First-principles data

SrAg2Sn2 (I4/mmm) was studied in r²SCAN+SOC, where its cell volume per atom equals 25.6 Å³ per atom. As measured, SrAg2Sn2 (I4/mmm) has a volume of 25.58 Å³/atom (diffraction). Within r²SCAN, GaAlIn2N3P (Cm, no. 8) is found to have a cell volume per atom of 15.3 Å³ per atom. Within GGA-PBEsol, Fe3Mn2 (Fmmm, no. 69) (at a pressure of 3 GPa) is found to have a cell volume per atom of 10.6 Å³ per atom. Within HSE, MoNb4 (I4/m, no. 87) is found to have a cell volume per atom of 17.3 Å³ per atom. Co2PdPt (Cmmm, no. 65) was studied in PET-OMat-S (machine-learned potential), where its cell volume per atom equals 13.4 Å³ per atom. AgInSe2 (R3m) was studied in GGA-PBEsol, where its cell volume per atom equals 27.5 Å³ per atom. Experimentally, AgInSe2 (I-42d) has a volume of 27.27 Å³/atom (diffraction). CsClF6 (R-3, no. 148) was studied in r²SCAN, where its cell volume per atom equals 17.2 Å³ per atom. TaHfO4 (I4_1md, no. 109) was studied in GGA-PBEsol, where its cell volume per atom equals 12.1 Å³ per atom. Within r²SCAN, RbScF2Br2 (P4/mmm) is found to have a cell volume per atom of 25.3 Å³ per atom. Zn4SnSb (P4/mmm) was studied in revTPSS, where its cell volume per atom equals 20.2 Å³ per atom. ordered Ba0.25Ca0.75Te (P4/mmm, no. 123) (at a pressure of 2 GPa) was studied in GGA-PBEsol, where its cell volume per atom equals 32.7 Å³ per atom. SrB2PtO6 (R-3, no. 148) was studied in r²SCAN, where its cell volume per atom equals 11.5 Å³ per atom. Within HISS, Cs2SeI4 (I4/mmm, no. 139) is found to have a cell volume per atom of 52.7 Å³ per atom. SnMoZr6 (Pm-3, no. 200) was studied in optB88-vdW, where its cell volume per atom equals 21.5 Å³ per atom. Within r²SCAN, Zn2Pb3S2Te3 (Cm, no. 8) is found to have a cell volume per atom of 31.4 Å³ per atom. hexagonal diamond (C) was studied in GGA-PBEsol, where its cell volume per atom equals 5.6 Å³ per atom. Measurements on it find a volume of 5.66 Å³/atom (diffraction). MgCa3F8 (Immm, no. 71) was studied in GGA-PBEsol, where its cell volume per atom equals 14.4 Å³ per atom. Within GGA-PBEsol, NiRhCo8 (P4/m) is found to have a cell volume per atom of 10.8 Å³ per atom. Within GGA-PBEsol, PNO (I2_12_12_1, no. 24) (+1% (010) biaxial strain) is found to have a cell volume per atom of 12.9 Å³ per atom. Within r²SCAN, Al2GaP3 (P3m1, no. 156) (at a pressure of 2 GPa) is found to have a cell volume per atom of 20.0 Å³ per atom. Within MS0, Ti2MoAlN2 (Imm2) (at 16 GPa) is found to have a cell volume per atom of 11.2 Å³ per atom. Within LDA, SnAg4Sb (P4/mmm, no. 123) (+1% (110) biaxial strain) is found to have a cell volume per atom of 19.0 Å³ per atom. Rh5Ru (P2/m, no. 10) was studied in GGA-PBEsol, where its cell volume per atom equals 13.5 Å³ per atom. Within GGA-PBEsol, CdZr2Sc2 (I4/mmm, no. 139) is found to have a cell volume per atom of 21.9 Å³ per atom.